## stannite Cu2CdSnSe4 [I-42m], +1.5% uniaxial strain along [001]
PET-MAD-S 1.6 (machine-learned potential) results
volume: 24.7 Å³/atom
measured: unstrained Cu2CdSnSe4 (I-42m): volume 24.26 Å³/atom (diffraction)

## GaAl2As3 [P3m1]
r²SCAN results
lattice constant a: 4.013 Å
lattice constant c: 9.824 Å
density: 4.224 g/cm³
mean distance to the nearest neighbour: 2.455 Å
shortest distance from As to its first shell of neighbours: 2.454 Å
longest distance from As to its first shell of neighbours: 2.461 Å

## ZrNiGe2 [P4/nmm]
vdW-DF3-opt1 results
calculated band gap: 0.00 eV

## Sc3TiRh2 [P4mm]
PBEsol results
lowest optical phonon at the zone centre (negative if imaginary): 77.09 cm⁻¹

## Lu2HfIr3Co3In3 [Imm2]
PBEsol+DMFT results
remark: not the ground state
calculated band gap: 0.00 eV

## Hf2Nb2In [I4/mmm]
HSE06 results
density of states within about 0.2 eV of the Fermi level: 0.710 states/eV per atom

## Rh2ZnAl [Fm-3m], +1% strain applied along the [001] axis
HSE06 results
lowest optical phonon at the zone centre (negative if imaginary): 201.9 cm⁻¹

## NbIrIn [P-62m]
HSE06 results
remark: doubtful: it includes the strain energy of another functional's geometry
formation energy: -0.41 eV/atom

## Ba2BiSbO5 [P21]
PBEsol results
bulk modulus: 55 GPa

## LiScAlBiO6 [R3], -1.5% uniaxial strain along [1-100]
PET-OMat-S (machine-learned potential) results
energy relative to the unstrained cell: 1.381 meV/atom
uniaxial stress, positive in tension: -2.634 GPa

## ZrSn2O6 [P-31m]
HSE06 results
volume: 12.1 Å³/atom

## Sr2IrGa [R3m]
GAM results
formation energy: -0.15 eV/atom